Computed values

Ge6SnSi3C6 (Pm), +1% biaxial strain in the (001) plane by r2SCAN0 → calculated minimum vertical band gap 1.571 eV
C12H14N4O2 (No. 14), 6 GPa by HSE06+D3 → calculated minimum vertical band gap 4.182 eV
Sr2AuO2I (R-3m), on the lattice of Ba2AuO2I by r²SCAN → calculated minimum vertical band gap 2.743 eV
Li2BeSnSe4 (lithium beryllium tin selenide) (No. 82), 0.5 GPa by GLLB-SC → calculated minimum vertical band gap 3.351 eV
Ru3OsTe4Se4 (No. 12) by r²SCAN (remark: doubtful: the gap is so narrow that the bands may be crossed or inverted) → calculated minimum vertical band gap 0.328 eV
C4H6N2Te4 (No. 2), 1 GPa by LDA → calculated minimum vertical band gap 0.783 eV
HfGeN2O (No. 9), ε_biax = -1% in the (001) plane by ωB97X → calculated minimum vertical band gap 9.276 eV
Ge8H19AlCl2N2 (No. 4) by vdW-DF3-opt2 → calculated minimum vertical band gap 2.890 eV
SrTiO3 (strontium titanate) (No. 87), ε_biax = -2% in the (001) plane by WC → calculated minimum vertical band gap 2.805 eV; vs measured: unstrained SrTiO3 (cubic perovskite, Pm-3m): smallest direct gap 3.75 eV (Γ-Γ)
Ba3CaHf2O8 (barium calcium hafnium oxide) (No. 164), at the lattice parameters of Ba3CaGe2O8 by HSE06 → calculated minimum vertical band gap 5.473 eV
YInF6 (yttrium indium fluoride) (No. 148) by SCAN → calculated minimum vertical band gap 6.736 eV
C4H8N2O2Se (No. 2) by HISS → calculated minimum vertical band gap 3.862 eV, m_h* (harmonic average over directions) 3.890 mₑ
ordered Zn0.5Cd0.5Se2 (No. 14) by HSE06 → calculated minimum vertical band gap 1.903 eV
In6GaN7 (R3), +2.4% uniaxial strain along [1-100] by B3PW91 → calculated minimum vertical band gap 0.929 eV
Sr2CuGaO3S (No. 129) by r2SCANh → calculated minimum vertical band gap 1.903 eV; vs measured: band gap 2.43 eV (powder, diffuse reflectance)
ZnSe (P42/mnm), +1.5% biaxial strain in the (100) plane by LDA → calculated minimum vertical band gap 0.995 eV; vs measured: ZnSe (F-43m): band gap 2.7 eV (p-type)
ordered Sr0.5Ca0.5Te2 (No. 125), under uniaxial strain of +0.8% in the [110] direction by HSE06 → calculated minimum vertical band gap 1.765 eV, E(ε) − E(0) 0.580 meV per atom, uniaxial stress (tension positive) 0.735 GPa
Sr4Sn3O10 (strontium tin oxide) (No. 139) by HSE06 → calculated minimum vertical band gap 4.130 eV
MgHg2Zn3Se6 (magnesium mercury zinc selenide) (No. 25), 2 GPa by GW (G₀W₀@HSE06) → calculated minimum vertical band gap 1.724 eV
Ag3AsS4 (Pmn21) by HSE06 → calculated minimum vertical band gap 1.717 eV, m_h* (harmonic average over directions) 0.672 mₑ
ordered Ba0.25Ca0.75O (No. 65) by HSE06 → calculated minimum vertical band gap 4.394 eV, G_Hill 60.20 GPa, VRH Young's modulus 150.1 GPa, ν_VRH 0.247, polycrystalline longitudinal elastic wave velocity v_l 6.493 km s⁻¹, speed of sound (shear waves, polycrystal) 3.764 km s⁻¹
AgCuInGaSe4 (No. 82), ε_biax = +3% in the (100) plane by r2SCAN0 → calculated minimum vertical band gap 1.815 eV
LiH3N3C3Se3Cl (No. 160), 4 GPa by rev-vdW-DF2 → calculated minimum vertical band gap 1.068 eV
Bi2O3 (P-421c) by HSE06 → calculated minimum vertical band gap 2.822 eV; vs measured: band gap 2.58 eV (β, tetragonal)
Cs2SiH6 (No. 225), under uniaxial strain of -1% in the [001] direction by MS2 → calculated minimum vertical band gap 3.372 eV
YOI (yttrium oxyiodide) (No. 166) by HSE06+D3 → calculated minimum vertical band gap 3.361 eV, G_Hill 15.73 GPa, VRH Young's modulus 40.13 GPa, elastic stiffness constant C11 110.5 GPa, elastic stiffness constant C12 33.35 GPa, elastic stiffness constant C13 6.52 GPa
Mg2ZnS2Te (Cmc21) by CAM-B3LYP → calculated minimum vertical band gap 6.189 eV
InGa6P4Sb3 (No. 8) by r2SCANh → calculated minimum vertical band gap 0.837 eV, median of the optical transition energies 4.360 eV
ZnCl2 (zinc chloride), freestanding sheet by vdW-DF-C09 → calculated minimum vertical band gap 4.965 eV
Bi2GaS4I (No. 12) by BLYP → calculated minimum vertical band gap 1.329 eV
C6H8N2O2 (No. 14), 8 GPa by HSE06+D3(BJ) → calculated minimum vertical band gap 3.107 eV, m_h* (harmonic average over directions) 1.683 mₑ
NbF5 (niobium pentafluoride) (No. 85), 1.5 GPa by EV93 → calculated minimum vertical band gap 5.304 eV